Computed values

HISS predicts that SC16 gallium arsenide (under uniaxial strain of +1% in the [110] direction) has a V/N of 20.8 Å3/atom. Experimentally, unstrained GaAs (F-43m) has a volume of 22.59 Å³/atom (diffraction).
HSE06+D3 predicts that HfZr2S5Te (P1) (+1% biaxial strain in the (001) plane) has a V/N of 25.3 Å3/atom.
PET-MAD-S 1.6 (machine-learned potential) predicts that Ba2 F12 Hf1 Zr1 (C222) has a V/N of 14.9 Å3/atom.
r²SCAN gives As1 Cu1 Hf1 Si1 (P4/nmm) a V/N of 15.8 Å3/atom.
MACE-MPA-0 (machine-learned potential) predicts that indium bismuthide (P4/nmm) has a V/N of 31.8 Å3/atom. Experiment gives it a volume of 29.88 Å³/atom (diffraction).
r²SCAN+D3(BJ)-ATM predicts that C2H6Br2SSe (P21/c) (at 1.5 GPa) has a V/N of 13.7 Å3/atom. Measurements on C2H6Br2SSe (P21/c) at ambient pressure find a volume of 14.88 Å³/atom (100 K, diffraction).
MACE-MPA-0+D3(BJ) (machine-learned potential) gives Ba2 Bi1 Sb3 Se8 (Cm) a V/N of 30.2 Å3/atom.
MACE-MPA-0 (machine-learned potential) predicts that Ag2 Ge1 Hg1 O4 (Fmm2) has a V/N of 16.1 Å3/atom.
SCAN predicts that LaLuO3 (R-3c) has a V/N of 14.7 Å3/atom.
HSE06+D3 gives thiourea (CH4N2S) (Pnma) (under 4 GPa) a V/N of 8.8 Å3/atom. When CH4N2S (Pnma) at ambient pressure is measured, the volume is 11.27 Å³/atom (diffraction).
PET-OMAD-S (machine-learned potential) predicts that Ag1 Ba1 Mg2 Si1 (I4mm) has a V/N of 24.5 Å3/atom.
PBEsol predicts that Ag1 Mg1 Se4 Zn2 (P1) has a V/N of 24.0 Å3/atom.